Simulation summary

PBE run on L12 NbRu₃ finished: lowest zone-centre optic mode frequency (negative when imaginary) = 134.2 cm^-1
GLLB-SC run on monoclinic ZrSn₂S₆ (C2/m, No. 12), (001) biaxial strain, ε = -1.5% finished: hole conductivity effective mass (directional harmonic mean) = 0.807 mₑ
PET-OMAD-S (machine-learned potential) run on rhombohedral InCu₃O₂ (R-3m, No. 166), at p = 5 GPa finished: lowest zone-centre optic mode frequency (negative when imaginary) = 74.28 cm^-1
LDA run on orthorhombic In₂GaAl₂As₅ (Imm2, No. 44) finished: me* = 0.04 mₑ
PBE run on rhombohedral ScAlP₂ (R3m, No. 160) finished: density = 2.371 g/cm3, average distance from each atom to its closest neighbor = 2.435 Å, cell length a = 3.993 Å, cell length c = 20.38 Å, mean bond length between the P site and its 4 nearest neighbours = 2.482 Å
r²SCAN run on tetragonal SrAl₄ (I4/mmm, No. 139), +1.6% biaxial strain in (100), no Poisson relaxation finished: lowest zone-centre optic mode frequency (negative when imaginary) = 66.41 cm^-1
PBE run on half-Heusler NiMnSb (F-43m, No. 216), at p = 15 GPa finished: volume per atom = 15.8 Å³/atom; vs expt.: NiMnSb (F-43m) at ambient pressure: volume 17.16 Å³/atom (diffraction)
LDA run on orthorhombic Sr₃Fe₂O₅ (Immm, No. 71), (001) biaxial strain, ε = -0.5% finished: DOS within ~0.2 eV of EF = 0.479 states/eV per atom, spin polarisation of the electronic states near the Fermi level = -68.22 %, maximum atom-resolved spin moment = 2.285 μB; vs expt.: Sr3Fe2O5 (Immm): ordered moment 2.76 μB (for Fe, at 1.4 K, by neutron diffraction, on a powder)
SevenNet-0 (machine-learned potential) run on trigonal InGaAlP₃ (P3m1, No. 156) finished: K0 = 71 GPa
GLLB-SC run on rhombohedral GaAlO₃ (R3, No. 146) (remark: doubtful) finished: hole conductivity effective mass (directional harmonic mean) = 2.527 mₑ
EAM (force field) run on tetragonal Ti₂AlCu (P4mm, No. 99) (remark: without LO-TO splitting) finished: ω_max(Γ) = 282 cm^-1
PBE+D3(BJ) run on trigonal Mo₂SbTe₃ (P3m1, No. 156), cell parameters taken from Bi₂SbTe₃ finished: magnetic moment = 0.02 μB per atom
MS2 run on orthorhombic MnAl₆ (Cmcm, No. 63) finished: calculated Eg = 0.00 eV; vs expt.: band gap 0 eV (metallic, no gap)
PBEsol+D3(BJ) run on rhombohedral Bi₂Se₃ (R-3m, No. 166), +1.6% biaxial strain in (0001), no Poisson relaxation finished: total energy per atom referenced to zero strain = 5.055 meV atom⁻¹, ⟨σ∥⟩ (tension positive) = 1.893 GPa
PET-OMAD-S (machine-learned potential) run on monoclinic Ta₂WC₃ (C2/m, No. 12), [010] axis strained uniaxially by -1.2% finished: total energy per atom referenced to zero strain = 1.621 meV atom⁻¹, uniaxial stress (+ tensile, − compressive) = -4.134 GPa
PBEsol run on W2MoN3 (Amm2) finished: volume per atom = 10.0 Å³/atom